GGA-PBEsol gives Ba3La6CoNi2 (P-31m) an electronic DOS in a window of about ±0.4 eV centered on the Fermi energy of 1.171 states/eV per atom, a shear modulus (VRH average) of 8.20 GPa, a polycrystalline Young's modulus (Hill) of 21.79 GPa, an elastic constant C11 of 37.41 GPa, an elastic constant C12 of 23.42 GPa and an elastic constant C13 of 11.29 GPa.
GGA-PBEsol gives Al3Co3NbTa (P4mm) (biaxially strained by -1% in the (001) plane) an electronic DOS in a window of about ±0.2 eV centered on the Fermi energy of 1.040 states/eV per atom, an elastic strain energy of 2.100 meV atom⁻¹ and an average in-plane normal stress (+ tensile, − compressive) of -0.322 GPa.
GGA-PBEsol predicts that RhCaO3 (Cmcm) has a V/N of 11.0 Å3/atom.
BEEF-vdW gives SnSi4C (P3m1) a calculated bandgap energy of 0.00 eV.
GGA-PBEsol predicts that CdMg3CsAs3 (Pmm2) (remark: without LO-TO splitting) has a maximum zone-center phonon frequency (no LO-TO splitting) of 299 1/cm.
HSE06+D3(BJ) gives PbF4 (I-43m) (P = 2 GPa) a calculated minimum direct energy gap of 1.780 eV.
WC predicts that NiPt (R-3m) (FM) has an electronic DOS in a window of about ±0.4 eV centered on the Fermi energy of 1.446 states/eV per atom, a DOS spin polarization near EF of -45.87 % and a largest on-site spin moment of 0.745 Bohr magnetons. Measurements on Ni0.5Pt0.5 (alloy, Fm-3m) find an ordered moment of 0.28 μB (for Ni, magnetic diffuse neutron scattering).
MS1 gives PbCo2La2 (R-3m) an electronic DOS in a window of about ±0.2 eV centered on the Fermi energy of 0.901 states/eV per atom.
r²SCAN predicts that Hf2N2Se (P63/mmc) (-1.6% biaxial strain in the (0001) plane) has an electron effective mass of 0.41 mₑ.
GGA-PBEsol gives Al3Fe2 (P-3m1) (lattice fixed to that of Fe2Ga3) an average nearest-neighbor distance of 2.385 Å and an avg. 1NN shell distance (Al site) of 2.650 Å.
PET-OMAD-S (machine-learned potential) gives BiAgSiSe4 (P1) a shear modulus (VRH average) of 9.38 GPa, a polycrystalline Young's modulus (Hill) of 24.83 GPa, a Γ-point frequency of the computational cell's topmost phonon branch of 434.9 1/cm, a relative energy E_rel (reference: I-4 ordering) of -3.401 meV atom⁻¹, a Voigt-Reuss-Hill Poisson ratio ν_VRH of 0.324 and a polycrystalline P-wave velocity of 2.473 km/s.
EAM (force field) predicts that Ta4PtCu3Al4 (Amm2) (at 10 GPa) has a V/N of 14.5 Å3/atom.
HSE gives Ba3RhC3N3 (P63/m) a calculated minimum direct energy gap of 1.562 eV.
GFN1-xTB (tight binding) predicts that SnPb4SeTe4 (I4/mmm) (remark: without LO-TO splitting) has a maximum zone-center phonon frequency (no LO-TO splitting) of 193 1/cm.
BLYP predicts that CuGaSi2O6 (R3) (+2% biaxial strain in the (0001) plane, other dimensions held) has an elastic strain energy of 11.03 meV atom⁻¹ and an average in-plane normal stress (+ tensile, − compressive) of 8.627 GPa.
GGA-PBEsol gives In2Ag6Ni3 (C2/m) a Debye temperature from elastic constants of 245.9 K.